Formula & Space group & Case & Functional & Remark & Result & measured \\
\hline
CaSi2 & I41/amd & on the lattice of LaSi2 & DFT (r2SCAN) & - & density of states within about 0.2 eV of the Fermi energy 0.259 states/eV per atom & - \\
θ-Al2O3 & C2/m & +3% uniaxial strain along [010] & rigid-ion Morse (force field) & - & E_strained − E_unstrained 7.178 meV atom⁻¹; applied uniaxial stress (σ > 0 for tension) 8.373 GPa & - \\
Al₄HfC₄ & P-3m1 & - & rev-vdW-DF2 & - & density of states within about 0.4 eV of the Fermi energy 0.108 states/eV per atom & - \\
InGa₂AlO₆ & R3 & uniaxially strained by +3% along [0001] & DFT-PBEsol & - & average transverse strain -0.621 % & - \\
GeBi₂I₂ & R-3m & under biaxial strain of -2.4% in the (0001) plane & PBE+D3(BJ) & doubtful & density of states within about 0.2 eV of the Fermi energy 0.028 states/eV per atom & - \\
beta-tin elemental silicon & I4₁/amd & - & GFN1-xTB (tight binding) & - & V/N 17 Å3/atom & Si (Fd-3m): volume = 20.02 Å³/atom (298 K, diffraction) \\
NaAg4Sn2 & R-3m & - & SevenNet-0 (machine-learned potential) & - & V/N 22 Å3/atom & - \\
GaAl₂As₃ & I-4m2 & uniaxially strained by +1% along [001] & DFT-PBEsol & - & lowest zone-center optical phonon frequency (negative if imaginary) 77.87 cm^-1 & - \\
rock salt titanium(IV) carbide & - & [001] axis strained by +2%, remaining dimensions unchanged & GFN1-xTB (tight binding) & without LO-TO splitting & highest phonon wavenumber at q = 0 (without LO–TO splitting) 379 cm^-1 & - \\
CrMoB8 & C2/m & +1% biaxial strain in the (010) plane & DFT-PBEsol & - & density of states within about 0.2 eV of the Fermi energy 0.096 states/eV per atom; E_strained − E_unstrained 3.660 meV atom⁻¹; direction-averaged in-plane stress σip (positive for tension) 7.690 GPa & - \\
AlC & P6₃/mmc & - & DFT-PBEsol & - & V/N 11 Å3/atom & - \\
CuAlAs₂P₂ & C2 & under biaxial strain of -1.5% in the (001) plane & DFT-PBEsol & - & V/N 18 Å3/atom & - \\
SnGeSeTe & Pmm2 & under biaxial strain of +0.75% in the (001) plane & DFT-PBEsol & - & lowest zone-center optical phonon frequency (negative if imaginary) 22.89 cm^-1 & - \\
Ta₂MoLi & Fm-3m & with the lattice vectors of Ta₂MoZn & DFT-PBEsol & - & lowest zone-center optical phonon frequency (negative if imaginary) 103.2 cm^-1 & - \\
ordered SnS₁.₈Se₀.₂ & P3m1 & - & PBE+D3(BJ) & - & hole eff. mass (directional harmonic avg.) 0.532 mₑ & - \\
ZB indium monophosphide & - & uniaxially strained by +0.8% along [001] & Vashishta (force field) & - & V/N 25 Å3/atom & unstrained InP (F-43m): volume = 25.03 Å³/atom (diffraction) \\
Ta2O5 & Pmmn & -1.5% uniaxial strain along [001] & DFT-PBE & - & CBM effective mass 0.40 mₑ & - \\
MnCoNi₄Al₄ & P4mm & - & DFT-PBE & - & net magnetization 0.5 μB per atom & - \\
BiVS4 & P2/m & +2% biaxial strain in the (100) plane & DFT (LDA) & - & theoretical band gap Eg 0.0 eV & - \\
CdHg2STe2 & P3m1 & - & DFT-PBEsol & - & heat of formation -0.2 eV per atom & - \\
MnCoNi₂ & Pmmm & uniaxially strained by -3% along [001] & WC & - & density of states within about 0.4 eV of the Fermi energy 1.296 states/eV per atom; highest spin magnetic moment among all atomic sites 2.850 μB & - \\
platinum(IV) selenide & - & 2D sheet, uniaxial strain εyy = +1.2%, y in-plane and ⊥ shortest lattice vector & DFT-PBEsol & - & average nearest-neighbor distance 2.500 Å; distance between the outermost atomic planes 2.574 Å; shortest Pt–neighbor distance in the first coordination shell 2.500 Å; maximum distance from Pt to its first-shell neighbors 2.507 Å; in-plane transverse strain -0.330 % & - \\
ZrTiMo₄N₆ & P-3m1 & under biaxial strain of +1.5% in the (0001) plane & DFT-PBEsol & - & density of states within about 0.4 eV of the Fermi energy 0.387 states/eV per atom; E_strained − E_unstrained 8.567 meV atom⁻¹; direction-averaged in-plane stress σip (positive for tension) 8.943 GPa & - \\
Na2BiAsSnS6 & P3 & - & SevenNet-l3i5 (machine-learned potential) & - & V/N 25 Å3/atom & - \\